Compound  Symmetry  System  Functional  Remark  Result  experimental value
Ta$_{3}$VC$_{2}$  P3m1  -  MS2  -  DOS within ~0.2 eV of E$_{F}$ 0.303 states/eV per atom  -
Ni3SnIn2  P-6m2  -  r2SCAN meta-GGA  -  DOS within ~0.2 eV of E$_{F}$ 0.494 states/eV per atom; direction-averaged Drude plasma frequency 4.868 eV; in-plane Drude plasma frequency 3.042 eV; intraband plasma frequency ω$_{p}$ (E ∥ c) 7.251 eV; bulk resistivity × MFP, directional mean 13.12 10⁻¹⁶ Ω m²; basal-plane ρλ 22.32 10⁻¹⁶ Ω m²  -
antiperovskite Sc$_{3}$InB  Pm$\bar{3}$m  -  DFT (PBEsol)  -  DOS within ~0.2 eV of E$_{F}$ 0.955 states/eV per atom; G$_{VRH}$ 57.07 GPa; Hill-averaged Young's modulus 139.1 GPa; elastic stiffness coefficient c$_{11}$ 168.3 GPa; elastic stiffness coefficient c$_{12}$ 39.62 GPa; elastic stiffness coefficient c$_{44}$ 52.69 GPa  -
AlB2-type NbB2  P6/mmm  +1% uniaxial strain along [0001]  r2SCAN meta-GGA  -  DOS within ~0.2 eV of E$_{F}$ 0.333 states/eV per atom; ⟨v$_{F}$⟩ 8.532 10⁵ m/s; direction-averaged Drude plasma frequency 8.711 eV; in-plane Drude plasma frequency 8.630 eV; intraband plasma frequency ω$_{p}$ (E ∥ c) 8.872 eV; bulk resistivity × MFP, directional mean 5.958 10⁻¹⁶ Ω m²  -
NiCuRu  P3m1  -  DFT (PBEsol)  -  DOS within ~0.2 eV of E$_{F}$ 1.139 states/eV per atom; ⟨v$_{F}$⟩ 3.079 10⁵ m/s; G$_{VRH}$ 104.2 GPa; Hill-averaged Young's modulus 272.3 GPa; elastic stiffness coefficient c$_{11}$ 418.3 GPa; elastic stiffness coefficient c$_{12}$ 173.0 GPa  -
HfNbGe$_{2}$  P4/mmm  -  r2SCAN meta-GGA  -  DOS within ~0.2 eV of E$_{F}$ 0.558 states/eV per atom; ⟨v$_{F}$⟩ 4.488 10⁵ m/s; G$_{VRH}$ 61.30 GPa; Hill-averaged Young's modulus 159.7 GPa; elastic stiffness coefficient c$_{11}$ 211.7 GPa; elastic stiffness coefficient c$_{12}$ 146.0 GPa  -
AuIn$_{2}$  Fm$\bar{3}$m  -  DFT (PBE)  -  DOS within ~0.2 eV of E$_{F}$ 0.351 states/eV per atom; ⟨v$_{F}$⟩ 11.66 10⁵ m/s  -
TiW2CN2  P-6m2  -  DFT (PBEsol)  -  DOS within ~0.2 eV of E$_{F}$ 0.247 states/eV per atom; G$_{VRH}$ 269.1 GPa; Hill-averaged Young's modulus 648.1 GPa; elastic stiffness coefficient c$_{11}$ 712.3 GPa; elastic stiffness coefficient c$_{12}$ 204.3 GPa; elastic stiffness coefficient c$_{13}$ 147.4 GPa  -
WGeC$_{2}$  P3m1  in the unit cell of WSiC$_{2}$  DFT (PBEsol)  -  DOS within ~0.2 eV of E$_{F}$ 0.226 states/eV per atom; ⟨v$_{F}$⟩ 5.460 10⁵ m/s; direction-averaged Drude plasma frequency 4.094 eV; in-plane Drude plasma frequency 3.962 eV; intraband plasma frequency ω$_{p}$ (E ∥ c) 4.346 eV; bulk resistivity × MFP, directional mean 17.68 10⁻¹⁶ Ω m²  -
AgAl  P-3m1  -  DFT (PBE)  doubtful  DOS within ~0.2 eV of E$_{F}$ 0.254 states/eV per atom  -
L12 Ni$_{3}$Ge  -  in the unit cell of Ni$_{3}$Si  WC  doubtful: the average over energy may be far from the value at the Fermi level itself, and can even change the other way  DOS within ~0.2 eV of E$_{F}$ 0.543 states/eV per atom; ⟨v$_{F}$⟩ 1.528 10⁵ m/s  -
TaSi2C3  I-4m2  -  rSCAN  -  DOS within ~0.2 eV of E$_{F}$ 0.357 states/eV per atom  -
HfZrTiN$_{3}$  I4mm  -  DFT (PBEsol)  -  DOS within ~0.2 eV of E$_{F}$ 0.344 states/eV per atom  -
RuCu2Al  Fm-3m  -  r2SCAN meta-GGA  -  DOS within ~0.2 eV of E$_{F}$ 0.592 states/eV per atom; ⟨v$_{F}$⟩ 3.960 10⁵ m/s; direction-averaged Drude plasma frequency 4.896 eV; bulk resistivity × MFP, directional mean 9.773 10⁻¹⁶ Ω m²  -
HfMoSi$_{4}$  P4/mmm  -  DFT (PBEsol)  -  DOS within ~0.2 eV of E$_{F}$ 0.275 states/eV per atom; G$_{VRH}$ 134.3 GPa; Hill-averaged Young's modulus 321.1 GPa; elastic stiffness coefficient c$_{11}$ 288.4 GPa; elastic stiffness coefficient c$_{12}$ 123.8 GPa; elastic stiffness coefficient c$_{13}$ 101.5 GPa  -
cubic TaC  -  -  DFT (PBE)  -  DOS within ~0.2 eV of E$_{F}$ 0.321 states/eV per atom; ⟨v$_{F}$⟩ 9.479 10⁵ m/s  -
Nb$_{2}$C  P$\bar{3}$m1  -  r2SCAN meta-GGA  -  DOS within ~0.2 eV of E$_{F}$ 0.334 states/eV per atom; ⟨v$_{F}$⟩ 3.440 10⁵ m/s; direction-averaged Drude plasma frequency 3.137 eV; in-plane Drude plasma frequency 3.028 eV; bulk resistivity × MFP, directional mean 25.20 10⁻¹⁶ Ω m²; basal-plane ρλ 26.74 10⁻¹⁶ Ω m²  -
CsCl-type RuGa  -  -  DFT (PBE)  -  DOS within ~0.2 eV of E$_{F}$ 0.887 states/eV per atom; ⟨v$_{F}$⟩ 4.811 10⁵ m/s; direction-averaged Drude plasma frequency 7.521 eV; bulk resistivity × MFP, directional mean 5.719 10⁻¹⁶ Ω m²  -
HfVMoC$_{2}$  R3m  -  DFT-LDA  -  DOS within ~0.2 eV of E$_{F}$ 0.319 states/eV per atom  -
MoIr3  P63/mmc  -  DFT (PBEsol)  -  DOS within ~0.2 eV of E$_{F}$ 0.578 states/eV per atom  -
ordered InP$_{0.5}$Sb$_{0.5}$  R3m  -  DFT-LDA  -  DOS within ~0.2 eV of E$_{F}$ 0.059 states/eV per atom  -
HfZn$_{3}$  Fm$\bar{3}$m  -  DFT (PBEsol)  -  DOS within ~0.2 eV of E$_{F}$ 0.271 states/eV per atom; ⟨v$_{F}$⟩ 5.778 10⁵ m/s; G$_{VRH}$ 32.76 GPa; Hill-averaged Young's modulus 89.58 GPa; direction-averaged Drude plasma frequency 4.367 eV; bulk resistivity × MFP, directional mean 17.81 10⁻¹⁶ Ω m²  -
NbCo$_{2}$Al  P4/mmm  in the unit cell of NbRu$_{2}$Al  WC  -  DOS within ~0.2 eV of E$_{F}$ 0.610 states/eV per atom; ⟨v$_{F}$⟩ 2.714 10⁵ m/s; spin polarization near the Fermi level 68.62 %; maximum local spin moment 1.025 μ_B  unstrained NbCo2Al (Fm-3m): ordered moment 0.67 μB (for Co)
CrB-type NbB  -  -  DFT-LDA  -  DOS within ~0.2 eV of E$_{F}$ 0.237 states/eV per atom; ⟨v$_{F}$⟩ 5.907 10⁵ m/s  -
B1 NbC  -  -  r2SCAN meta-GGA  -  DOS within ~0.2 eV of E$_{F}$ 0.354 states/eV per atom; ⟨v$_{F}$⟩ 8.444 10⁵ m/s; G$_{VRH}$ 211.7 GPa; Hill-averaged Young's modulus 518.1 GPa; elastic stiffness coefficient c$_{11}$ 678.2 GPa; elastic stiffness coefficient c$_{12}$ 129.9 GPa  shear modulus 188 GPa (B1, 300 K), Young's modulus 580 GPa, C11 620 GPa (rock salt, single crystal), C12 200 GPa (rock salt, single crystal)
TiN  -  -  r2SCAN meta-GGA  -  DOS within ~0.2 eV of E$_{F}$ 0.409 states/eV per atom; ⟨v$_{F}$⟩ 7.291 10⁵ m/s  -
ordered Ta$_{0.5}$Nb$_{0.5}$C  P$\bar{6}$m2  -  DFT (PBEsol)  -  DOS within ~0.2 eV of E$_{F}$ 0.807 states/eV per atom; ⟨v$_{F}$⟩ 3.423 10⁵ m/s; G$_{VRH}$ 125.3 GPa; Hill-averaged Young's modulus 329.8 GPa; elastic stiffness coefficient c$_{11}$ 503.0 GPa; elastic stiffness coefficient c$_{12}$ 187.5 GPa  -
Zr$_{3}$Si  Pm$\bar{3}$m  -  LDA (VWN)  -  DOS within ~0.2 eV of E$_{F}$ 1.045 states/eV per atom; ⟨v$_{F}$⟩ 3.562 10⁵ m/s  -
full-Heusler LiPd$_{2}$Ge  -  -  DFT (PBEsol)  -  DOS within ~0.2 eV of E$_{F}$ 0.443 states/eV per atom; ⟨v$_{F}$⟩ 7.182 10⁵ m/s; direction-averaged Drude plasma frequency 7.034 eV; bulk resistivity × MFP, directional mean 7.787 10⁻¹⁶ Ω m²  -
ordered HfTa$_{0.5}$Nb$_{0.5}$C$_{2}$  P4/mmm  -  DFT (PBEsol)  -  DOS within ~0.2 eV of E$_{F}$ 0.286 states/eV per atom; G$_{VRH}$ 216.9 GPa; Hill-averaged Young's modulus 521.0 GPa; elastic stiffness coefficient c$_{11}$ 564.6 GPa; elastic stiffness coefficient c$_{12}$ 191.9 GPa; elastic stiffness coefficient c$_{13}$ 109.6 GPa  -
InAlNSb  R3m  -  DFT (PBEsol)  -  DOS within ~0.2 eV of E$_{F}$ 0.235 states/eV per atom; direction-averaged Drude plasma frequency 3.096 eV; in-plane Drude plasma frequency 3.455 eV; intraband plasma frequency ω$_{p}$ (E ∥ c) 2.212 eV; bulk resistivity × MFP, directional mean 33.02 10⁻¹⁶ Ω m²; basal-plane ρλ 27.29 10⁻¹⁶ Ω m²  -
Ir  -  +3% biaxial (001) strain at constant perpendicular cell length  optB88-vdW  -  DOS within ~0.2 eV of E$_{F}$ 1.087 states/eV per atom; ⟨v$_{F}$⟩ 6.998 10⁵ m/s; direction-averaged Drude plasma frequency 9.898 eV; in-plane Drude plasma frequency 9.961 eV; intraband plasma frequency ω$_{p}$ (E ∥ c) 9.769 eV; bulk resistivity × MFP, directional mean 3.831 10⁻¹⁶ Ω m²  Ir (Fm-3m): product of resistivity and mean free path 3.8 10⁻¹⁶ Ω m² (film, 295 K, by Fuchs' model, Fuchs-Sondheimer fit of resistivity against thickness)